DFT results

Compound, Space group, Case, observed, Functional, Remark, Result
monoclinic ZnCdO4, "P21/c, no. 14", -, -, r2SCAN meta-GGA, -, V/N 11.0 A^3/atom
Ga2Al5P4Bi3, R3m, -, -, PET-OMat-S (machine-learned potential), -, wavenumber of the lowest-lying optical phonon at the Brillouin zone centre (negative if imaginary) 25.08 cm^-1
trigonal Al2PSb, "P3m1, no. 156", "(0001) biaxial strain, ε = +1%", -, DFT (PBEsol), -, "E_strain 2.128 meV atom⁻¹; average in-plane normal stress (+ tensile, − compressive) 1.386 GPa"
tetragonal CuAlSe2 (copper aluminum diselenide), "P42/m, no. 84", "(001) biaxial strain, ε = +2.25%", unstrained CuAlSe2 (I-42d): volume 21.54 Å³/atom (diffraction), MACE-MPA-0 (machine-learned potential), -, V/N 28.2 A^3/atom
cubic HfAuGa, "F-43m, no. 216", -, -, r²SCAN-L, -, me* 0.42 m_e
Zr3Hf2NbN6, P3m1, -, -, r²SCAN+SOC, -, electronic density of states near the Fermi level (within about 0.4 eV) 0.330 states/eV per atom
cubic Lu2Si2O7 (lutetium pyrosilicate), "Fd-3m, no. 227", -, -, DFT (PBEsol), without LO-TO splitting, highest-frequency Γ mode without LO–TO splitting 789 cm^-1
ScZr2Al, P4/mmm, -, -, r2SCAN meta-GGA, -, electrical resistivity at 300 K 55.7 micro-ohm cm
orthorhombic Cs2CuAuO4, "Amm2, no. 38", -, -, HSE06 hybrid DFT, -, calculated band gap 2.51 eV
PbHg3ZnS5, R3m, -, -, rVV10, -, calculated band gap 0.00 eV
tetragonal Al4P2AsSb, "I-42m, no. 121", -, -, DFT (PBEsol), -, ΔHf -0.39 eV atom⁻¹
hexagonal LaAuAs, "P63/mmc, no. 194", at the lattice parameters of LaPdAs, -, TM, -, electronic density of states near the Fermi level (within about 0.2 eV) 0.846 states/eV per atom